r2SCAN+rVV10 gives Zr2CrAsSe4 in P3m1 (remark: the magnetic order is undecided) a maximum on-site magnetic moment of 2.89 μ_B, a volume magnetization μ_0M of 0.18 T, a magnitude of the spin polarization at the Fermi level of 16 % and an energy of the lowest non-ferromagnetic order relative to the ferromagnetic state of 0.0 meV per magnetic atom.

As measured, Fe2O5P (Pnma) has an ordered moment of 4.22 μB (for Fe, the larger of two iron sites, at 12.1 K). HSE06 gives β-Fe2O5P in I41/amd a maximum on-site magnetic moment of 3.84 μ_B, a volume magnetization μ_0M of 0.00 T and an energy of the lowest non-ferromagnetic order relative to the ferromagnetic state of -50 meV per magnetic atom.

r2SCAN+U gives Y2VMoO6 in P21/c a maximum on-site magnetic moment of 1.68 μ_B, a volume magnetization μ_0M of 0.10 T and an energy of the lowest non-ferromagnetic order relative to the ferromagnetic state of -17 meV per magnetic atom.

r2SCAN+rVV10 gives Ti2NiTe5 in P63/mmc (remark: the magnetic order is undecided) a maximum on-site magnetic moment of 0.55 μ_B, a volume magnetization μ_0M of 0.00 T, a magnitude of the spin polarization at the Fermi level of 0.00 % and an energy of the lowest non-ferromagnetic order relative to the ferromagnetic state of -1 meV per magnetic atom.

r2SCAN+rVV10 predicts that NiAgPS4 in Pna21 has a maximum on-site magnetic moment of 1.33 μ_B, a volume magnetization μ_0M of 0.00 T and an energy of the lowest non-ferromagnetic order relative to the ferromagnetic state of -32.7 meV per magnetic atom.

r2SCAN predicts that FeGe2As in R3m has a maximum on-site magnetic moment of 3.27 μ_B, a volume magnetization μ_0M of 0.00 T, a magnitude of the spin polarization at the Fermi level of 0.00 % and an energy of the lowest non-ferromagnetic order relative to the ferromagnetic state of -191 meV per magnetic atom.

r2SCAN+U predicts that Ni2ZrO4 in P4/mmm has a maximum on-site magnetic moment of 1.64 μ_B, a volume magnetization μ_0M of 0.00 T and an energy of the lowest non-ferromagnetic order relative to the ferromagnetic state of -129 meV per magnetic atom.

r2SCAN+U+rVV10 predicts that AgFeO4Se in Pbca has a maximum on-site magnetic moment of 3.87 μ_B, a volume magnetization μ_0M of 0.00 T and an energy of the lowest non-ferromagnetic order relative to the ferromagnetic state of -156 meV per magnetic atom.